DFT results

- tetragonal YC2 [I4/mmm]: PBEsol atomic volume 13.5 Å³/atom; vs observed: volume 13.95 Å³/atom (diffraction)
- Mo2Nb2Hf2C5 [Cm], -0.8% biaxial strain in the (001) plane: PBEsol atomic volume 11.9 Å³/atom
- Cu2CaBaO4 [Amm2], at 8 GPa: PBE atomic volume 14.0 Å³/atom
- CGeSi4 [Imm2]: GFN1-xTB (tight binding) atomic volume 18.1 Å³/atom
- VZrHf2 [Imm2], -0.5% biaxial strain in the (001) plane: PET-OMat-S (machine-learned potential) atomic volume 20.5 Å³/atom
- Al2B4N5As [Cm]: rVV10 atomic volume 12.9 Å³/atom
- Pb2TiNbO6 [P4/mmm], at 5 GPa: SevenNet-0 (machine-learned potential) atomic volume 12.9 Å³/atom
- zircon-type YAsO4 [I4_1/amd]: MACE-MPA-0 (machine-learned potential) atomic volume 13.7 Å³/atom; vs observed: volume 12.40 Å³/atom (diffraction)
- NbPb2LaO6 [Amm2], -1.5% biaxial strain in the (001) plane: MACE-MPA-0+D3(BJ) (machine-learned potential) atomic volume 17.6 Å³/atom
- Li4Nb3Ti [Im-3m]: r2SCAN atomic volume 15.3 Å³/atom
- Hg3Sb [Pmmm], at 2 GPa: SCAN atomic volume 24.5 Å³/atom
- ordered Mo0.5W0.5O3 [P4/mmm], +1% biaxial strain in the (001) plane: PBEsol atomic volume 13.9 Å³/atom
- Al2VTaSc2As2 [Pm], at 6 GPa: MACE-MPA-0 (machine-learned potential) atomic volume 16.5 Å³/atom
- Sr2RbCsI6 [P4/mmm], at 1 GPa: PBEsol atomic volume 47.9 Å³/atom
- CuSiO3 [R32]: MACE-MPA-0 (machine-learned potential) atomic volume 9.0 Å³/atom; vs observed: CuSiO3 (R-3): volume 15.50 Å³/atom (diffraction)
- PbGe [F-43m]: r2SCAN atomic volume 31.9 Å³/atom
- WGe2 [I4/mmm], +1% biaxial strain in the (100) plane: PBE atomic volume 15.6 Å³/atom
- CsCl-type AgLi [Pm-3m]: PBE atomic volume 16.1 Å³/atom; vs observed: volume 15.90 Å³/atom (diffraction)
- Ti2Ru3RhAl2 [P4/mmm], +1% biaxial strain in the (001) plane: PET-OMAD-S (machine-learned potential) atomic volume 13.9 Å³/atom
- ordered Sc0.5In0.5N [P-3m1]: PET-OMat-S (machine-learned potential) atomic volume 12.3 Å³/atom
- BiSb3Te6 [R3m], -0.5% biaxial strain in the (0001) plane: LDA atomic volume 31.3 Å³/atom
- TiTaC2 [R-3m], +1.2% uniaxial strain along [1-100]: PET-OMAD-S (machine-learned potential) atomic volume 10.5 Å³/atom
- Au2Pb [Fd-3m]: LDA atomic volume 20.6 Å³/atom; vs observed: volume 20.75 Å³/atom (diffraction)
- ordered CdS0.5Se0.5 [Pmmn], at 1.5 GPa: optB88-vdW atomic volume 22.0 Å³/atom